Computed values

compound & symmetry & system & theory & remark & result & experiment \\
\hline
hexagonal diamond silicon & - & -2% biaxial strain in the (11-20) plane & spline MEAM (force field) & - & atomic volume 19.5 A^3/atom & unstrained Si (Fd-3m): volume 20.02 Å³/atom (diffraction) \\
CBrN & Pmmn & at 4 GPa & DD-RSH-CAM & - & computed VBM–CBM gap 7.37 eV & - \\
Cd2Be5Te7 & R3m & - & MACE-MPA-0 (machine-learned potential) & - & shear modulus (VRH average) 24.36 GPa; isotropic Young's modulus in the Voigt–Reuss–Hill (VRH) scheme 63.52 GPa; stiffness matrix element C11 89.63 GPa; stiffness matrix element C12 33.86 GPa; stiffness matrix element C13 31.83 GPa; stiffness matrix element C33 114.5 GPa & - \\
Ba₂MnZn₂As₂O₂ & I4/mmm, tetragonal & +1% biaxial strain in the (001) plane & PBEsol+DMFT & - & largest screened d-shell local moment in the paramagnetic phase 4.699 Bohr magnetons; max. instantaneous d moment 4.728 Bohr magnetons & - \\
V₂Zn₅Fe & C222, orthorhombic & on the lattice of V2AlZn5 & PET-OMat-S (machine-learned potential) & without LO-TO splitting & highest phonon wavenumber at q = 0 (without LO–TO splitting) 246 cm^-1 & - \\
Nb2CoPd3 & C2 & - & PBEsol & - & longitudinal wave speed c_L in a polycrystal 5.494 km/s; polycrystalline transverse sound velocity 2.658 km/s; Debye temperature Θ_D from the average sound velocity 363.7 K & - \\
MgSc₂O & R3̄m, rhombohedral & - & PBEsol & - & density of electronic states g(E) within roughly 0.2 eV on either side of the Fermi level 0.602 states/eV per atom; average electron speed at the Fermi level 2.594 10⁵ m/s; shear modulus (VRH average) 42.28 GPa; isotropic Young's modulus in the Voigt–Reuss–Hill (VRH) scheme 107.9 GPa; stiffness matrix element C11 179.8 GPa; stiffness matrix element C12 33.48 GPa & - \\
CaS₃ (calcium trisulfide) & Aea2, orthorhombic & - & Hartree-Fock & doubtful: it relaxed to a cell whose proportions differ from the given one's by over 8% & largest normal-mode wavenumber at the simulation cell's Brillouin-zone center 586.5 cm^-1 & - \\
MgSc₂GeO₆ & P3̄m1, trigonal & -0.8% biaxial strain in the (0001) plane & SevenNet-l3i5 (machine-learned potential) & - & strain-induced change in total energy 1.132 meV per atom; direction-averaged in-plane stress σ_ip (positive for tension) -1.802 GPa & - \\
Ba₅OSe₄ & Immm, orthorhombic & - & r²SCAN+D3(BJ) & - & computed VBM–CBM gap 2.18 eV & - \\
ZrRuTe & F4̄3m, cubic & +0.8% uniaxial strain along [111] & PBEsol on HSE06 bands + SOC & - & direction-averaged μ_e at 300 K 166.2 cm2/V·s; μ_e along the stress axis at 300 K 183.7 cm2/V·s; mean transverse electron mobility (⊥ to the loading axis, 300 K) 157.5 cm2/V·s; isotropically averaged hole mobility (T = 300 K) 108.5 cm2/V·s; hole mobility along the stress direction at 300 K 71.79 cm2/V·s; average hole mobility perpendicular to the stress at 300 K 126.8 cm2/V·s & - \\
CaSn₂Te₃ & P3̄m1, trigonal & - & PBEsol & - & lowest ω_opt(Γ) (< 0 if imaginary) 55.28 cm^-1; directionally averaged lattice thermal conductivity κ_L at 300 K 2.142 W m-1 K-1; κ_L (⊥ c, 300 K) 2.125 W m-1 K-1; κ_L,c(300 K) 2.177 W m-1 K-1; Tr(κ_L)/3 at 300 K with zero isotopic mass variance 2.168 W m-1 K-1 & - \\
ordered TiGe₀.₅Si₁.₅ & C2, monoclinic & - & PBEsol & - & E_f -0.62 eV/atom & - \\
K₂CaZnSTe₂ & Cm, monoclinic & - & r2SCAN & - & hole effective mass (harmonic mean over directions) 0.777 mₑ & - \\
FrPdH & Cmcm, orthorhombic & - & HSE06 & without LO-TO splitting & highest phonon wavenumber at q = 0 (without LO–TO splitting) 1557 cm^-1 & - \\
Mg₄AsSe₂Cl & I4/mmm, tetragonal & - & MVS & - & electron band mass 0.35 mₑ & - \\